Relaxed structures from a DFT study of Co on Mo's site in MoSe2 (P63/mmc)

They can include metastable forms and reference structures, such as a clean host or a free molecule. Learned potentials proposed many of the starting structures, and made any amorphous part.

A periodic cell (CoMo17Se36, charge -2, net moment 5 μB), relaxed in HSE06:
54
Lattice="9.916 0 0 4.958 8.5875 0 0 0 13.0926" pbc="T T T"
Se 1.682 0.931 1.645
Se 4.972 0.944 1.611
Se 6.614 3.813 1.647
Se 9.911 3.867 1.638
Se 4.956 6.68 1.644
Se 8.276 6.694 1.608
Se 11.566 6.705 1.613
Se 8.271 0.959 1.658
Se 3.271 3.798 1.66
Mo 3.357 1.854 3.271
Mo 6.571 1.894 3.269
Co 9.934 1.923 3.27
Mo 4.949 4.764 3.27
Mo 8.239 4.839 3.269
Mo 11.546 4.846 3.269
Mo 6.647 7.576 3.271
Mo 9.918 7.639 3.27
Mo 13.197 7.603 3.271
Se 1.686 0.929 4.898
Se 4.974 0.943 4.929
Se 8.272 0.957 4.882
Se 3.271 3.799 4.88
Se 6.615 3.813 4.891
Se 9.911 3.863 4.898
Se 4.955 6.679 4.897
Se 8.277 6.691 4.932
Se 11.566 6.702 4.926
Se 3.305 1.908 8.174
Se 6.613 1.908 8.175
Se 9.917 1.91 8.176
Se 4.957 4.771 8.177
Se 8.264 4.77 8.175
Se 11.567 4.771 8.174
Se 6.61 7.634 8.175
Se 9.916 7.635 8.179
Se 13.222 7.636 8.174
Mo 1.658 0.957 9.815
Mo 4.962 0.961 9.816
Mo 8.267 0.958 9.816
Mo 3.306 3.818 9.816
Mo 6.615 3.819 9.816
Mo 9.919 3.822 9.816
Mo 4.961 6.684 9.816
Mo 8.265 6.682 9.816
Mo 11.575 6.681 9.815
Se 3.304 1.907 11.458
Se 6.614 1.907 11.458
Se 9.918 1.909 11.456
Se 4.957 4.77 11.454
Se 8.263 4.77 11.456
Se 11.569 4.771 11.457
Se 6.61 7.635 11.456
Se 9.918 7.633 11.453
Se 13.222 7.636 11.457

A periodic cell (CoMo17Se36, charge -3, net moment 4 μB), relaxed in HSE06 with forces of up to 0.10 eV/Å left:
54
Lattice="9.916 0 0 4.958 8.5875 0 0 0 13.0926" pbc="T T T"
Se 4.955 0.951 1.614
Se 6.635 3.811 1.65
Se 9.917 3.897 1.621
Se 4.965 6.67 1.649
Se 8.278 6.697 1.617
Se 11.556 6.7 1.594
Se 1.629 0.928 1.663
Se 8.288 0.931 1.674
Se 3.289 3.806 1.654
Mo 3.34 1.882 3.271
Mo 6.558 1.886 3.268
Co 9.9 2.076 3.268
Mo 4.961 4.76 3.271
Mo 8.285 4.831 3.269
Mo 11.559 4.845 3.268
Mo 13.172 7.542 3.272
Mo 6.654 7.565 3.272
Mo 9.921 7.636 3.27
Se 1.637 0.925 4.884
Se 8.288 0.929 4.864
Se 4.958 0.95 4.925
Se 3.287 3.808 4.886
Se 6.636 3.809 4.888
Se 9.918 3.891 4.916
Se 4.964 6.668 4.896
Se 8.281 6.694 4.924
Se 11.556 6.697 4.946
Se 3.304 1.904 8.17
Se 6.615 1.902 8.169
Se 9.917 1.907 8.175
Se 4.959 4.768 8.176
Se 8.264 4.769 8.174
Se 11.568 4.768 8.172
Se 6.61 7.632 8.171
Se 9.916 7.633 8.177
Se 13.223 7.635 8.169
Mo 1.659 0.951 9.814
Mo 4.962 0.959 9.816
Mo 8.265 0.953 9.816
Mo 3.306 3.814 9.815
Mo 6.617 3.812 9.816
Mo 9.919 3.822 9.817
Mo 4.961 6.682 9.816
Mo 8.263 6.68 9.816
Mo 11.577 6.679 9.814
Se 3.303 1.903 11.461
Se 6.616 1.902 11.463
Se 9.918 1.905 11.457
Se 4.96 4.766 11.456
Se 8.263 4.768 11.458
Se 11.571 4.769 11.457
Se 6.611 7.634 11.461
Se 9.919 7.631 11.455
Se 13.223 7.634 11.461

A periodic cell (CoMo17Se36, charge -1), relaxed in HSE06 with forces of up to 0.13 eV/Å left:
54
Lattice="9.916 0 0 4.958 8.5875 0 0 0 13.0926" pbc="T T T"
Se 4.978 0.947 1.62
Se 3.277 3.825 1.645
Se 6.556 3.861 1.616
Se 4.958 6.722 1.647
Se 8.289 6.669 1.618
Se 11.543 6.693 1.56
Se 1.677 0.943 1.667
Se 8.365 1.03 1.777
Se 9.905 3.655 1.793
Co 10.08 1.772 3.269
Mo 3.354 1.915 3.27
Mo 6.541 1.995 3.27
Mo 4.922 4.804 3.27
Mo 8.166 4.786 3.269
Mo 11.569 4.871 3.27
Mo 6.661 7.603 3.269
Mo 9.943 7.612 3.269
Mo 13.138 7.577 3.268
Se 9.906 3.656 4.744
Se 8.369 1.031 4.761
Se 1.678 0.943 4.873
Se 4.977 0.945 4.919
Se 3.276 3.825 4.896
Se 6.557 3.861 4.924
Se 4.957 6.723 4.891
Se 8.29 6.668 4.92
Se 11.546 6.697 4.978
Se 3.303 1.912 8.179
Se 6.609 1.912 8.179
Se 9.914 1.91 8.177
Se 4.953 4.775 8.18
Se 8.261 4.771 8.179
Se 11.564 4.772 8.178
Se 6.608 7.636 8.18
Se 9.913 7.639 8.182
Se 13.219 7.639 8.178
Mo 1.653 0.961 9.816
Mo 4.96 0.963 9.817
Mo 8.266 0.962 9.816
Mo 3.304 3.824 9.817
Mo 6.611 3.823 9.817
Mo 9.917 3.82 9.816
Mo 4.958 6.687 9.817
Mo 8.264 6.684 9.817
Mo 11.57 6.685 9.816
Se 3.302 1.912 11.454
Se 6.611 1.911 11.455
Se 9.914 1.91 11.454
Se 4.953 4.775 11.454
Se 8.262 4.771 11.454
Se 11.563 4.772 11.454
Se 6.608 7.637 11.454
Se 9.915 7.636 11.451
Se 13.219 7.639 11.454

A periodic cell (CoMo17Se36, charge -1, net moment 2 μB), relaxed in HSE06 with forces of up to 0.12 eV/Å left:
54
Lattice="9.916 0 0 4.958 8.5875 0 0 0 13.0926" pbc="T T T"
Se 4.957 0.936 1.588
Se 3.307 3.825 1.634
Se 6.598 3.833 1.631
Se 8.301 6.68 1.593
Se 11.541 6.67 1.599
Se 1.633 0.958 1.72
Se 9.893 3.768 1.715
Se 4.965 6.703 1.654
Se 8.322 1.004 1.769
Mo 3.376 1.917 3.27
Mo 6.506 1.936 3.271
Co 9.997 1.937 3.27
Mo 4.954 4.776 3.269
Mo 8.2 4.835 3.27
Mo 11.6 4.802 3.269
Mo 6.699 7.573 3.269
Mo 9.912 7.625 3.27
Mo 13.153 7.561 3.27
Se 1.632 0.959 4.82
Se 8.323 1.003 4.771
Se 9.893 3.77 4.826
Se 3.308 3.825 4.905
Se 6.598 3.833 4.909
Se 4.966 6.702 4.886
Se 8.301 6.68 4.947
Se 11.541 6.669 4.94
Se 4.955 0.934 4.953
Se 3.303 1.909 8.178
Se 6.611 1.909 8.178
Se 9.914 1.908 8.178
Se 4.956 4.771 8.178
Se 8.263 4.769 8.178
Se 11.567 4.769 8.178
Se 6.609 7.634 8.178
Se 9.916 7.635 8.18
Se 13.22 7.635 8.177
Mo 1.654 0.958 9.816
Mo 4.961 0.959 9.817
Mo 8.267 0.958 9.816
Mo 3.307 3.82 9.816
Mo 6.613 3.82 9.816
Mo 9.918 3.818 9.816
Mo 4.96 6.684 9.815
Mo 8.266 6.682 9.816
Mo 11.572 6.682 9.816
Se 3.303 1.908 11.454
Se 6.611 1.908 11.455
Se 9.915 1.907 11.454
Se 4.956 4.771 11.453
Se 8.263 4.769 11.453
Se 11.566 4.769 11.454
Se 6.609 7.634 11.453
Se 9.916 7.633 11.451
Se 13.221 7.634 11.454

A periodic cell (CoMo17Se36, charge +1, net moment 2 μB), relaxed in HSE06 with forces of up to 0.18 eV/Å left:
54
Lattice="9.916 0 0 4.958 8.5875 0 0 0 13.0926" pbc="T T T"
Se 4.966 0.946 1.614
Se 3.281 3.806 1.636
Se 6.596 3.821 1.626
Se 4.954 6.664 1.624
Se 8.279 6.691 1.601
Se 11.56 6.693 1.609
Se 1.601 0.946 1.708
Se 9.884 3.785 1.704
Se 8.4 1.031 1.767
Mo 3.324 1.888 3.27
Mo 6.56 1.934 3.271
Co 10.047 1.992 3.269
Mo 4.944 4.763 3.269
Mo 8.216 4.827 3.27
Mo 11.557 4.802 3.269
Mo 6.633 7.563 3.269
Mo 9.922 7.637 3.269
Mo 13.216 7.571 3.269
Se 1.601 0.946 4.832
Se 8.401 1.03 4.773
Se 9.884 3.786 4.835
Se 4.965 0.945 4.926
Se 3.281 3.806 4.903
Se 6.596 3.821 4.915
Se 4.953 6.663 4.914
Se 8.279 6.691 4.938
Se 11.561 6.693 4.929
Se 3.302 1.905 8.18
Se 6.61 1.906 8.18
Se 9.914 1.907 8.182
Se 4.954 4.768 8.184
Se 8.262 4.769 8.181
Se 11.565 4.769 8.18
Se 6.608 7.633 8.182
Se 9.915 7.633 8.183
Se 13.22 7.634 8.18
Mo 1.654 0.957 9.817
Mo 4.961 0.958 9.816
Mo 8.267 0.958 9.816
Mo 3.305 3.818 9.816
Mo 6.613 3.818 9.816
Mo 9.918 3.818 9.816
Mo 4.959 6.683 9.816
Mo 8.265 6.682 9.816
Mo 11.572 6.682 9.816
Se 9.914 1.908 11.45
Se 4.954 4.769 11.449
Se 9.915 7.633 11.449
Se 3.302 1.906 11.453
Se 6.61 1.907 11.452
Se 8.262 4.769 11.451
Se 11.565 4.769 11.452
Se 6.608 7.633 11.452
Se 13.219 7.634 11.452

A periodic cell (CoMo17Se36, charge -3), relaxed in HSE06 with forces of up to 0.18 eV/Å left:
54
Lattice="9.916 0 0 4.958 8.5875 0 0 0 13.0926" pbc="T T T"
Se 1.758 0.927 1.572
Se 4.97 0.954 1.591
Se 8.18 0.952 1.585
Se 11.526 6.635 1.645
Se 4.969 6.719 1.641
Se 3.272 3.877 1.68
Se 6.626 3.897 1.669
Se 8.323 6.623 1.662
Se 9.908 3.513 2.03
Co 9.928 1.285 3.026
Mo 13.153 7.645 3.239
Mo 6.689 7.655 3.234
Mo 3.396 1.952 3.253
Mo 6.517 1.983 3.254
Mo 4.949 4.821 3.289
Mo 9.929 7.647 3.295
Mo 8.218 4.817 3.395
Mo 11.579 4.84 3.386
Se 1.58 1.077 4.731
Se 8.361 1.108 4.714
Se 4.97 0.971 4.943
Se 3.324 3.841 4.932
Se 6.564 3.855 4.949
Se 4.968 6.774 4.87
Se 8.256 6.772 4.95
Se 11.589 6.77 4.965
Se 9.899 4.003 5.13
Se 3.305 1.92 8.181
Se 6.612 1.921 8.182
Se 9.916 1.919 8.177
Se 4.957 4.79 8.178
Se 8.264 4.782 8.169
Se 11.567 4.782 8.168
Se 6.607 7.647 8.183
Se 9.918 7.646 8.179
Se 13.225 7.65 8.181
Mo 1.657 0.971 9.824
Mo 4.963 0.971 9.823
Mo 8.268 0.972 9.825
Mo 3.306 3.835 9.821
Mo 6.615 3.835 9.822
Mo 9.919 3.833 9.812
Mo 4.961 6.695 9.824
Mo 8.266 6.688 9.818
Mo 11.574 6.689 9.818
Se 3.307 1.924 11.462
Se 6.612 1.923 11.464
Se 9.918 1.923 11.464
Se 4.957 4.784 11.463
Se 8.268 4.778 11.461
Se 11.563 4.779 11.461
Se 6.615 7.644 11.462
Se 9.917 7.639 11.457
Se 13.219 7.645 11.464

A periodic cell (CoMo17Se36, charge -3), relaxed in HSE06:
54
Lattice="9.916 0 0 4.958 8.5875 0 0 0 13.0926" pbc="T T T"
Se 1.759 0.915 1.56
Se 4.977 0.94 1.56
Se 8.194 0.947 1.579
Se 8.319 6.64 1.648
Se 4.965 6.7 1.643
Se 11.526 6.661 1.626
Se 3.248 3.863 1.695
Se 6.64 3.88 1.688
Se 9.914 3.56 2.015
Co 9.935 1.323 3.029
Mo 3.417 1.892 3.246
Mo 6.679 7.648 3.232
Mo 13.158 7.645 3.238
Mo 6.512 1.928 3.251
Mo 4.945 4.807 3.29
Mo 9.929 7.661 3.293
Mo 8.238 4.864 3.397
Mo 11.548 4.898 3.385
Se 1.588 1.065 4.743
Se 8.36 1.094 4.729
Se 3.299 3.819 4.916
Se 6.577 3.834 4.936
Se 4.965 6.755 4.868
Se 4.974 0.964 4.965
Se 8.251 6.796 4.961
Se 11.589 6.799 4.977
Se 9.901 4.032 5.138
Se 3.305 1.92 8.182
Se 6.613 1.92 8.183
Se 9.916 1.918 8.179
Se 4.957 4.786 8.178
Se 8.264 4.782 8.168
Se 11.567 4.782 8.169
Se 6.607 7.647 8.183
Se 9.917 7.645 8.18
Se 13.225 7.649 8.182
Mo 1.657 0.97 9.825
Mo 4.962 0.969 9.823
Mo 8.268 0.97 9.826
Mo 3.306 3.834 9.823
Mo 6.614 3.834 9.823
Mo 9.919 3.834 9.813
Mo 4.961 6.693 9.824
Mo 8.266 6.688 9.818
Mo 11.573 6.689 9.819
Se 3.308 1.923 11.463
Se 6.611 1.922 11.464
Se 9.918 1.924 11.464
Se 4.957 4.782 11.465
Se 8.269 4.778 11.462
Se 11.562 4.779 11.463
Se 6.614 7.642 11.463
Se 9.916 7.64 11.458
Se 13.22 7.644 11.464

A periodic cell (CoMo17Se36, charge -3, net moment 2 μB), relaxed in HSE06 with forces of up to 0.16 eV/Å left:
54
Lattice="9.916 0 0 4.958 8.5875 0 0 0 13.0926" pbc="T T T"
Se 4.987 0.929 1.569
Se 6.603 3.823 1.639
Se 4.969 6.666 1.645
Se 8.29 6.684 1.622
Se 11.556 6.72 1.564
Se 1.636 0.947 1.694
Se 8.321 0.968 1.723
Se 3.263 3.788 1.673
Se 9.918 3.857 1.654
Mo 3.412 1.823 3.271
Mo 6.528 1.906 3.269
Co 9.752 2.076 3.267
Mo 4.949 4.759 3.27
Mo 8.244 4.811 3.267
Mo 11.552 4.899 3.271
Mo 13.171 7.541 3.269
Mo 6.658 7.567 3.272
Mo 9.943 7.648 3.27
Se 8.324 0.971 4.813
Se 1.642 0.939 4.854
Se 3.263 3.789 4.868
Se 6.605 3.824 4.896
Se 9.919 3.854 4.885
Se 4.967 6.666 4.897
Se 8.291 6.679 4.918
Se 4.988 0.928 4.971
Se 11.558 6.722 4.976
Se 3.306 1.904 8.17
Se 6.617 1.905 8.174
Se 9.922 1.907 8.173
Se 4.96 4.767 8.172
Se 8.267 4.768 8.175
Se 11.572 4.767 8.174
Se 6.613 7.632 8.169
Se 9.919 7.633 8.176
Se 13.227 7.633 8.174
Mo 1.661 0.952 9.814
Mo 4.963 0.957 9.817
Mo 8.274 0.956 9.816
Mo 3.311 3.815 9.816
Mo 6.616 3.816 9.815
Mo 9.923 3.818 9.818
Mo 4.966 6.679 9.816
Mo 8.266 6.681 9.815
Mo 11.577 6.679 9.815
Se 3.305 1.903 11.462
Se 6.617 1.905 11.459
Se 9.923 1.904 11.459
Se 4.961 4.767 11.46
Se 8.264 4.768 11.457
Se 11.573 4.768 11.459
Se 6.614 7.634 11.461
Se 9.919 7.631 11.455
Se 13.227 7.632 11.457

A periodic cell (CoMo17Se36, charge -2, net moment 1 μB), relaxed in HSE06 with forces of up to 0.21 eV/Å left:
54
Lattice="9.916 0 0 4.958 8.5875 0 0 0 13.0926" pbc="T T T"
Se 1.778 0.882 1.537
Se 4.98 0.957 1.601
Se 8.229 0.978 1.606
Se 8.329 6.625 1.649
Se 4.955 6.7 1.638
Se 11.539 6.658 1.647
Se 3.239 3.851 1.69
Se 6.614 3.89 1.679
Se 9.887 3.577 1.979
Co 10.014 1.369 3.023
Mo 6.684 7.632 3.226
Mo 13.18 7.662 3.242
Mo 3.353 1.898 3.251
Mo 6.535 1.974 3.261
Mo 4.929 4.805 3.291
Mo 9.933 7.654 3.293
Mo 8.205 4.836 3.395
Mo 11.538 4.854 3.383
Se 8.411 1.139 4.715
Se 1.608 1.018 4.764
Se 4.97 0.971 4.934
Se 3.286 3.813 4.923
Se 4.964 6.76 4.87
Se 6.554 3.85 4.952
Se 8.258 6.779 4.956
Se 11.596 6.785 4.959
Se 9.88 4.035 5.132
Se 3.303 1.918 8.185
Se 6.611 1.919 8.184
Se 9.915 1.917 8.182
Se 4.954 4.786 8.183
Se 8.26 4.781 8.176
Se 11.567 4.782 8.175
Se 6.606 7.646 8.186
Se 9.917 7.644 8.183
Se 13.223 7.649 8.184
Mo 1.655 0.968 9.826
Mo 4.962 0.968 9.823
Mo 8.267 0.97 9.825
Mo 3.304 3.832 9.822
Mo 6.612 3.832 9.823
Mo 9.918 3.832 9.814
Mo 4.959 6.694 9.824
Mo 8.265 6.689 9.819
Mo 11.572 6.69 9.82
Se 3.307 1.921 11.46
Se 6.61 1.921 11.462
Se 9.916 1.923 11.463
Se 4.954 4.781 11.461
Se 8.266 4.777 11.459
Se 11.562 4.778 11.46
Se 6.612 7.64 11.46
Se 9.916 7.639 11.457
Se 13.218 7.644 11.463

A periodic cell (CoMo17Se36, charge -2, net moment 3 μB), relaxed in HSE06:
54
Lattice="9.916 0 0 4.958 8.5875 0 0 0 13.0926" pbc="T T T"
Se 4.977 0.926 1.564
Se 6.61 3.828 1.646
Se 4.961 6.669 1.635
Se 8.273 6.709 1.618
Se 11.564 6.703 1.605
Se 1.685 0.941 1.661
Se 8.318 1.016 1.739
Se 3.27 3.8 1.661
Se 9.881 3.829 1.669
Co 10.005 1.75 3.271
Mo 3.382 1.841 3.269
Mo 6.497 1.905 3.271
Mo 4.947 4.766 3.269
Mo 11.548 4.842 3.269
Mo 8.227 4.855 3.268
Mo 6.63 7.604 3.271
Mo 13.206 7.573 3.27
Mo 9.927 7.655 3.27
Se 8.315 1.015 4.803
Se 1.685 0.94 4.878
Se 3.269 3.8 4.876
Se 6.611 3.83 4.893
Se 9.883 3.823 4.867
Se 4.96 6.668 4.905
Se 8.274 6.706 4.921
Se 11.563 6.701 4.934
Se 4.973 0.925 4.977
Se 3.304 1.912 8.177
Se 6.612 1.913 8.177
Se 9.915 1.915 8.176
Se 4.955 4.774 8.176
Se 8.264 4.773 8.174
Se 11.565 4.773 8.173
Se 6.608 7.636 8.177
Se 9.916 7.637 8.178
Se 13.221 7.639 8.175
Mo 1.655 0.961 9.815
Mo 4.961 0.962 9.817
Mo 8.268 0.962 9.816
Mo 3.305 3.823 9.816
Mo 6.613 3.824 9.816
Mo 9.918 3.825 9.817
Mo 4.959 6.685 9.816
Mo 8.265 6.683 9.816
Mo 11.572 6.684 9.816
Se 3.303 1.911 11.456
Se 6.613 1.912 11.456
Se 9.916 1.913 11.456
Se 4.955 4.774 11.457
Se 8.262 4.773 11.458
Se 11.566 4.773 11.459
Se 6.609 7.637 11.455
Se 9.916 7.635 11.454
Se 13.221 7.638 11.456

A periodic cell (CoMo17Se36, net moment 3 μB), relaxed in HSE06 with forces of up to 0.12 eV/Å left:
54
Lattice="9.916 0 0 4.958 8.5875 0 0 0 13.0926" pbc="T T T"
Se 4.94 0.942 1.602
Se 3.315 3.824 1.626
Se 6.623 3.821 1.645
Se 4.965 6.684 1.64
Se 8.288 6.704 1.603
Se 11.549 6.675 1.602
Se 1.609 0.961 1.705
Se 9.897 3.771 1.719
Se 8.325 0.995 1.751
Mo 3.334 1.929 3.27
Mo 6.522 1.893 3.27
Co 9.988 1.928 3.27
Mo 4.955 4.769 3.27
Mo 11.609 4.793 3.27
Mo 8.252 4.856 3.27
Mo 6.655 7.596 3.269
Mo 9.915 7.635 3.27
Mo 13.173 7.561 3.269
Se 1.609 0.961 4.835
Se 8.325 0.994 4.788
Se 9.897 3.772 4.82
Se 4.94 0.941 4.938
Se 3.315 3.823 4.914
Se 6.624 3.82 4.894
Se 4.966 6.683 4.899
Se 8.288 6.704 4.936
Se 11.55 6.675 4.938
Se 3.303 1.908 8.18
Se 6.611 1.908 8.179
Se 9.914 1.908 8.181
Se 4.958 4.771 8.181
Se 8.263 4.77 8.18
Se 11.567 4.77 8.179
Se 6.609 7.635 8.18
Se 9.916 7.634 8.182
Se 13.221 7.635 8.179
Mo 1.654 0.958 9.816
Mo 4.961 0.959 9.816
Mo 8.266 0.958 9.816
Mo 3.307 3.82 9.816
Mo 6.614 3.82 9.816
Mo 9.919 3.819 9.816
Mo 4.961 6.684 9.816
Mo 8.266 6.683 9.816
Mo 11.572 6.682 9.816
Se 9.916 7.634 11.45
Se 3.303 1.908 11.452
Se 6.611 1.908 11.453
Se 9.914 1.908 11.451
Se 4.958 4.771 11.451
Se 8.263 4.77 11.453
Se 11.566 4.769 11.453
Se 6.609 7.634 11.452
Se 13.221 7.634 11.453

A periodic cell (CoMo17Se36, charge +2, net moment 1 μB), relaxed in DD-RSH-CAM with forces of up to 0.16 eV/Å left:
54
Lattice="9.916 0 0 4.958 8.5875 0 0 0 13.0926" pbc="T T T"
Se 4.959 0.932 1.597
Se 6.617 3.81 1.646
Se 9.9 3.901 1.646
Se 4.959 6.655 1.628
Se 8.295 6.702 1.574
Se 11.547 6.694 1.591
Se 1.65 0.91 1.702
Se 8.284 0.941 1.706
Se 3.293 3.799 1.654
Mo 3.37 1.874 3.277
Mo 6.536 1.892 3.274
Co 9.931 2.029 3.271
Mo 4.952 4.759 3.275
Mo 11.573 4.847 3.274
Mo 8.23 4.873 3.273
Mo 6.657 7.516 3.271
Mo 13.187 7.538 3.271
Mo 9.913 7.639 3.274
Se 1.645 0.914 4.846
Se 8.286 0.945 4.839
Se 3.291 3.804 4.897
Se 6.619 3.813 4.902
Se 9.898 3.903 4.899
Se 4.959 6.659 4.918
Se 4.958 0.934 4.952
Se 8.293 6.703 4.972
Se 11.548 6.698 4.955
Se 3.303 1.905 8.188
Se 6.61 1.905 8.189
Se 9.915 1.906 8.189
Se 4.957 4.768 8.189
Se 8.262 4.769 8.189
Se 11.568 4.769 8.189
Se 6.608 7.633 8.19
Se 9.916 7.635 8.193
Se 13.222 7.631 8.188
Mo 1.655 0.957 9.822
Mo 4.963 0.96 9.822
Mo 8.27 0.956 9.82
Mo 3.311 3.818 9.82
Mo 6.615 3.817 9.82
Mo 9.92 3.821 9.819
Mo 4.963 6.682 9.821
Mo 8.268 6.681 9.821
Mo 11.575 6.681 9.82
Se 9.917 7.63 11.449
Se 3.303 1.906 11.454
Se 6.613 1.904 11.454
Se 9.915 1.906 11.451
Se 4.958 4.766 11.452
Se 8.262 4.767 11.45
Se 11.569 4.767 11.451
Se 6.61 7.631 11.452
Se 13.222 7.632 11.453

A periodic cell (CoMo17Se36, charge +1), relaxed in DD-RSH-CAM with forces of up to 0.12 eV/Å left:
54
Lattice="9.916 0 0 4.958 8.5875 0 0 0 13.0926" pbc="T T T"
Se 4.961 0.951 1.628
Se 3.267 3.786 1.644
Se 6.636 3.8 1.637
Se 4.951 6.61 1.605
Se 8.263 6.718 1.578
Se 11.565 6.708 1.618
Se 1.549 0.947 1.732
Se 9.888 3.864 1.681
Se 8.43 1 1.759
Mo 3.311 1.872 3.274
Mo 6.595 1.9 3.274
Co 9.982 2.072 3.272
Mo 4.949 4.73 3.275
Mo 11.545 4.817 3.273
Mo 8.229 4.884 3.274
Mo 6.581 7.487 3.273
Mo 13.26 7.534 3.273
Mo 9.902 7.648 3.274
Se 1.548 0.946 4.816
Se 8.432 0.998 4.787
Se 4.961 0.95 4.92
Se 3.267 3.786 4.904
Se 6.637 3.799 4.912
Se 9.889 3.864 4.864
Se 4.951 6.61 4.941
Se 11.566 6.708 4.928
Se 8.264 6.718 4.97
Se 3.302 1.904 8.183
Se 6.611 1.903 8.183
Se 9.915 1.907 8.185
Se 4.956 4.763 8.187
Se 8.262 4.768 8.185
Se 11.567 4.768 8.183
Se 6.608 7.632 8.186
Se 9.916 7.634 8.187
Se 13.222 7.631 8.185
Mo 1.654 0.957 9.821
Mo 4.961 0.958 9.82
Mo 8.269 0.956 9.82
Mo 3.306 3.815 9.821
Mo 6.615 3.815 9.82
Mo 9.919 3.819 9.82
Mo 4.961 6.679 9.821
Mo 8.266 6.682 9.82
Mo 11.573 6.681 9.82
Se 3.303 1.905 11.458
Se 6.611 1.903 11.457
Se 9.915 1.908 11.455
Se 4.956 4.763 11.454
Se 8.262 4.769 11.454
Se 11.566 4.769 11.457
Se 6.608 7.631 11.456
Se 9.917 7.633 11.454
Se 13.221 7.631 11.457

A periodic cell (CoMo17Se36, charge +1), relaxed in DD-RSH-CAM with forces of up to 0.12 eV/Å left:
54
Lattice="9.916 0 0 4.958 8.5875 0 0 0 13.0926" pbc="T T T"
Se 4.958 0.933 1.594
Se 3.291 3.802 1.649
Se 6.615 3.815 1.642
Se 9.895 3.9 1.644
Se 4.959 6.66 1.63
Se 8.296 6.7 1.573
Se 11.545 6.691 1.589
Se 1.652 0.909 1.7
Se 8.286 0.949 1.714
Mo 3.372 1.875 3.274
Mo 6.529 1.897 3.275
Co 9.951 2.019 3.276
Mo 4.949 4.756 3.273
Mo 11.575 4.843 3.273
Mo 8.227 4.869 3.274
Mo 6.664 7.521 3.272
Mo 13.182 7.541 3.271
Mo 9.913 7.638 3.273
Se 8.286 0.948 4.835
Se 1.653 0.907 4.852
Se 3.291 3.803 4.898
Se 6.616 3.815 4.905
Se 9.896 3.903 4.902
Se 4.959 6.66 4.914
Se 4.958 0.931 4.954
Se 8.296 6.701 4.972
Se 11.547 6.692 4.956
Se 3.302 1.905 8.183
Se 6.612 1.905 8.183
Se 9.915 1.906 8.185
Se 4.957 4.767 8.185
Se 8.26 4.769 8.186
Se 11.57 4.769 8.185
Se 6.609 7.633 8.186
Se 9.917 7.633 8.189
Se 13.223 7.633 8.184
Mo 1.655 0.958 9.821
Mo 4.962 0.959 9.82
Mo 8.267 0.958 9.82
Mo 3.309 3.817 9.82
Mo 6.614 3.816 9.821
Mo 9.92 3.818 9.819
Mo 4.962 6.681 9.821
Mo 8.265 6.683 9.822
Mo 11.576 6.682 9.821
Se 3.303 1.906 11.458
Se 6.612 1.905 11.458
Se 9.915 1.907 11.456
Se 4.956 4.767 11.456
Se 8.262 4.767 11.454
Se 11.569 4.768 11.455
Se 6.609 7.634 11.457
Se 9.918 7.633 11.452
Se 13.222 7.634 11.457

A periodic cell (CoMo17Se36, charge -1, net moment 4 μB), relaxed in DD-RSH-CAM with forces of up to 0.20 eV/Å left:
54
Lattice="9.916 0 0 4.958 8.5875 0 0 0 13.0926" pbc="T T T"
Se 1.698 0.909 1.647
Se 4.974 0.931 1.586
Se 9.902 3.906 1.634
Se 4.957 6.663 1.637
Se 8.278 6.705 1.59
Se 11.555 6.715 1.594
Se 8.281 0.959 1.685
Se 3.261 3.793 1.666
Se 6.619 3.812 1.653
Mo 3.38 1.84 3.269
Mo 6.551 1.889 3.273
Co 9.912 1.895 3.269
Mo 4.95 4.761 3.27
Mo 8.241 4.877 3.269
Mo 11.542 4.876 3.271
Mo 6.653 7.545 3.271
Mo 9.916 7.646 3.27
Mo 13.2 7.577 3.266
Se 1.695 0.906 4.888
Se 8.28 0.962 4.855
Se 3.261 3.792 4.874
Se 6.62 3.814 4.888
Se 9.905 3.905 4.907
Se 4.954 6.663 4.902
Se 8.28 6.702 4.95
Se 11.559 6.719 4.945
Se 4.97 0.93 4.954
Se 3.305 1.909 8.176
Se 6.613 1.909 8.178
Se 9.918 1.911 8.177
Se 4.957 4.77 8.177
Se 8.263 4.771 8.178
Se 11.568 4.771 8.175
Se 6.609 7.633 8.178
Se 9.917 7.635 8.181
Se 13.223 7.636 8.178
Mo 1.657 0.958 9.816
Mo 4.962 0.96 9.816
Mo 8.27 0.96 9.816
Mo 3.308 3.82 9.816
Mo 6.614 3.821 9.816
Mo 9.92 3.823 9.817
Mo 4.962 6.682 9.816
Mo 8.266 6.683 9.816
Mo 11.575 6.682 9.815
Se 3.304 1.908 11.456
Se 6.613 1.908 11.454
Se 9.918 1.91 11.455
Se 4.957 4.769 11.455
Se 8.263 4.771 11.455
Se 11.569 4.771 11.456
Se 6.61 7.634 11.454
Se 9.918 7.633 11.451
Se 13.223 7.635 11.454

A periodic cell (CoMo17Se36, charge -1, net moment 4 μB), relaxed in DD-RSH-CAM with forces of up to 0.13 eV/Å left:
54
Lattice="9.916 0 0 4.958 8.5875 0 0 0 13.0926" pbc="T T T"
Se 1.718 0.908 1.624
Se 4.963 0.94 1.611
Se 8.221 0.943 1.626
Se 9.902 3.899 1.622
Se 4.963 6.687 1.64
Se 8.285 6.699 1.595
Se 11.563 6.695 1.617
Se 3.284 3.802 1.653
Se 6.623 3.812 1.65
Mo 3.358 1.864 3.269
Mo 6.552 1.879 3.27
Co 9.91 1.891 3.269
Mo 4.951 4.77 3.27
Mo 11.56 4.836 3.271
Mo 8.251 4.863 3.27
Mo 6.662 7.585 3.269
Mo 9.915 7.636 3.27
Mo 13.191 7.601 3.269
Se 1.718 0.907 4.915
Se 4.964 0.939 4.929
Se 8.22 0.943 4.914
Se 3.284 3.802 4.887
Se 6.623 3.811 4.889
Se 9.901 3.9 4.919
Se 4.964 6.687 4.899
Se 8.285 6.699 4.944
Se 11.565 6.695 4.923
Se 3.305 1.909 8.177
Se 6.612 1.908 8.177
Se 9.917 1.91 8.178
Se 4.957 4.771 8.178
Se 8.263 4.771 8.177
Se 11.569 4.771 8.176
Se 6.61 7.634 8.178
Se 9.917 7.635 8.18
Se 13.222 7.636 8.177
Mo 1.658 0.958 9.816
Mo 4.962 0.961 9.816
Mo 8.268 0.959 9.816
Mo 3.308 3.82 9.816
Mo 6.615 3.82 9.816
Mo 9.92 3.823 9.816
Mo 4.962 6.684 9.816
Mo 8.266 6.682 9.816
Mo 11.575 6.682 9.816
Se 3.305 1.908 11.456
Se 6.613 1.908 11.456
Se 9.917 1.91 11.454
Se 4.958 4.77 11.453
Se 8.263 4.77 11.454
Se 11.569 4.771 11.455
Se 6.611 7.634 11.455
Se 9.918 7.633 11.452
Se 13.222 7.635 11.455
